PET-MAD-S 1.6 (machine-learned potential) predicts that AgAuSb [P4/nmm] has a largest normal-mode wavenumber at the simulation cell's Brillouin-zone center of 155.0 cm^-1.

DFT-HSE06 gives Ag2TlBiI4Br2 [P1] (constrained to the Na2TlBiI4Br2 lattice) a calculated smallest valence-to-conduction band gap at the same k-point of 2.998 eV.

r²SCAN+D3(BJ) gives VOCl [C2/m] a cell volume per atom of 16.1 Å³ per atom. In the lab, VOCl (Pmmn) shows a volume of 16.44 Å³/atom (diffraction).

DFT-HSE06 predicts that GdAsO4 (gadolinium arsenate) [I41/amd] (+3.38% shear, axes [110] and [001]) has a calculated energy gap of 6.05 eV.